According to PET-OMat-S (machine-learned potential), orthorhombic La2AsSe (space group Pmmn) has a V/N of 29.1 A^3/atom. At the r2SCAN meta-GGA level, EuGe2-type barium disilicide (uniaxially strained by -1.6% along [11-20]) shows a mean ε_trans of 0.438 %. At the r2SCAN meta-GGA level, Co3Ni5 (space group Pmm2) shows a V/N of 10.6 A^3/atom. At the r2SCAN meta-GGA level, tetragonal Zr2Ba2S5 (space group P4/mmm) shows a calculated energy band gap of 0.00 eV. According to vdW-DF-C09, triclinic Ga3BPAs2Sb (space group P1) has a reciprocal of the direction-averaged inverse hole effective mass of 0.134 m0. According to SG4, Nb2WReS8 (space group Amm2) has a mean density of states in a window of roughly ±0.4 eV centred on EF of 0.357 states/eV per atom. According to HSE06 hybrid DFT, rhombohedral Lu6MoO12 (space group R-3) has a volumetric mass density of 9.050 g/cm³, an average distance from each atom to its closest neighbor of 2.065 angstrom, a lattice parameter a of 9.631 angstrom, a c of 9.168 angstrom and an average nearest-neighbor distance at the 6-coordinate Mo site of 1.920 angstrom. Experiment gives it a = 9.594, c = 9.127 Å (powder X-ray diffraction). According to r2SCAN meta-GGA, orthorhombic GaAl5Mn2 (space group Pbam) (remark: not the ground state) has a total magnetic moment per atom of 0.00 Bohr magnetons per atom. According to r2SCAN+rVV10, C2H3HgClN (space group P21/m) has a heat of formation of 0.01 eV per atom. According to SCAN, rhombohedral Sn2NiCoIn2 (space group R3m) (+1.6% (11-20) biaxial strain) has a mean density of states in a window of roughly ±0.2 eV centred on EF of 0.562 states/eV per atom. According to r2SCAN meta-GGA, trigonal Cu2LaAs2 (space group P-3m1) has a heat of formation of -0.74 eV per atom. According to HSE06 hybrid DFT, monoclinic HfCd4GeO8 (space group C2/m) has a calculated direct gap Eg,dir of 2.393 eV.